{"formula": "Ni2B", "sg": "P63/mmc", "observed": "Ni2B (I4/mcm): volume = 8.82 Å³/atom (diffraction)", "xc": "MACE-MPA-0 (machine-learned potential)", "mean atomic volume [Å^3/atom]": 9}
{"formula": "NiCu9", "sg": "Cm", "xc": "PBEsol", "mean atomic volume [Å^3/atom]": 11}
{"formula": "Mo3Pd", "sg": "Pm-3n", "xc": "PBEsol", "mean atomic volume [Å^3/atom]": 15}
{"formula": "CoNi3Cu4", "sg": "P-4m2", "xc": "PET-OMat-S (machine-learned potential)", "mean atomic volume [Å^3/atom]": 11}
{"formula": "hexagonal PtSn", "observed": "volume = 19.81 Å³/atom (diffraction)", "xc": "AM05", "mean atomic volume [Å^3/atom]": 20}
{"formula": "Sc3InO", "sg": "Pm-3m", "case": "+1% strain applied along the [111] axis", "xc": "PBEsol", "mean atomic volume [Å^3/atom]": 17}
{"formula": "La3Zn4Sn2", "sg": "C2/m", "xc": "PBEsol", "mean atomic volume [Å^3/atom]": 24}
{"formula": "MgGeP2", "sg": "P-4m2", "xc": "r²SCAN", "mean atomic volume [Å^3/atom]": 22}
{"formula": "BiSF", "sg": "P63mc", "xc": "optB88-vdW", "mean atomic volume [Å^3/atom]": 22}
{"formula": "Mg2PbZnTe4", "sg": "Pm", "xc": "r²SCAN", "mean atomic volume [Å^3/atom]": 34}
{"formula": "MgAg2SiTe4", "sg": "I-42m", "case": "-1.5% strain applied along the [110] axis", "xc": "PBEsol", "mean atomic volume [Å^3/atom]": 30}
{"formula": "LiBa2CuAs2", "sg": "P-6m2", "xc": "N12", "mean atomic volume [Å^3/atom]": 25}
{"formula": "Hf3Ta4N7", "sg": "C2/m", "xc": "HSE06", "mean atomic volume [Å^3/atom]": 11}
{"formula": "cubic perovskite SrNbO3", "sg": "Pm-3m", "case": "at 5 GPa", "observed": "SrNbO3 (Pnma) at ambient pressure: volume = 13.07 Å³/atom (diffraction)", "xc": "PBEsol", "mean atomic volume [Å^3/atom]": 13}
{"formula": "Pd6Se", "sg": "R-3m", "xc": "PET-OMat-S (machine-learned potential)", "mean atomic volume [Å^3/atom]": 16}
{"formula": "MgCdHgSe3", "sg": "C2221", "xc": "PET-MAD-S 1.6+D3(BJ) (machine-learned potential)", "mean atomic volume [Å^3/atom]": 28}
{"formula": "CoCu3", "sg": "Pmmn", "xc": "EAM (force field)", "remark": "not the ground state", "mean atomic volume [Å^3/atom]": 12}
{"formula": "VMnFeGa", "sg": "P-43m", "xc": "PBEsol", "mean atomic volume [Å^3/atom]": 11}
{"formula": "Ti6C", "sg": "P-31m", "xc": "PBEsol", "mean atomic volume [Å^3/atom]": 15}
{"formula": "Mn5Ni", "sg": "Amm2", "xc": "r²SCAN", "mean atomic volume [Å^3/atom]": 10}
{"formula": "Ti2Ta3V3", "sg": "Immm", "xc": "PBEsol", "mean atomic volume [Å^3/atom]": 16}
{"formula": "Fe2CrCSn", "sg": "P4/mmm", "case": "+2% biaxial strain in the (001) plane", "xc": "rVV10", "mean atomic volume [Å^3/atom]": 12}
{"formula": "Hg3Zn5S5Se3", "sg": "P3m1", "case": "biaxial ε∥ = +1%, (0001) plane", "xc": "PBEsol", "mean atomic volume [Å^3/atom]": 23}
{"formula": "C30H36Br2N2O4", "sg": "P-1", "observed": "volume = 9.52 Å³/atom (153 K, diffraction)", "xc": "r²SCAN+D4", "mean atomic volume [Å^3/atom]": 9}
{"formula": "Cd2Hg2SSe3", "sg": "P3m1", "xc": "r²SCAN", "mean atomic volume [Å^3/atom]": 28}
{"formula": "wurtzite-stannite Cu2ZnSnS4", "case": "at 4 GPa", "observed": "Cu2ZnSnS4 (I-4) at ambient pressure: volume = 20.02 Å³/atom (293 K, diffraction)", "xc": "HSE06", "mean atomic volume [Å^3/atom]": 19}
{"formula": "C18H10Cl2P2", "sg": "P21/c", "xc": "rVV10", "mean atomic volume [Å^3/atom]": 12}
{"formula": "AlN", "sg": "Fm-3m", "case": "+1.5% uniaxial strain along [001]", "observed": "unstrained AlN (P63mc): volume = 10.43 Å³/atom (diffraction)", "xc": "MEAM (force field)", "mean atomic volume [Å^3/atom]": 9}
{"formula": "BaSCl", "sg": "C2/m", "xc": "PBEsol", "mean atomic volume [Å^3/atom]": 28}
{"formula": "In8As7Sb", "sg": "P-4m2", "case": "biaxial ε∥ = +3.6%, (001) plane", "xc": "PBEsol", "mean atomic volume [Å^3/atom]": 30}
{"formula": "AgPtAu6", "sg": "I4/mmm", "xc": "MS0", "mean atomic volume [Å^3/atom]": 16}
{"formula": "Cd5Hg2STe6", "sg": "Cm", "case": "biaxial ε∥ = -1.2%, (001) plane", "xc": "HSE06", "mean atomic volume [Å^3/atom]": 33}